{"formula": "Ba2NiOsO6", "sg": "Fm-3m", "xc": "r2SCAN", "volume per atom [Å3/atom]": 13.0, "experimental value": "Ba2NiOsO6 (P-3m1): volume 13.36 Å³/atom (diffraction)"}
{"formula": "Zr2SeS2", "sg": "C2/m", "xc": "r²SCAN+rVV10", "volume per atom [Å3/atom]": 21.2}
{"formula": "MgSeO3 (magnesium selenite)", "sg": "Pnma", "xc": "HSE06", "volume per atom [Å3/atom]": 11.4}
{"formula": "Ta4CN", "sg": "C2/m", "xc": "PBEsol", "volume per atom [Å3/atom]": 13.4}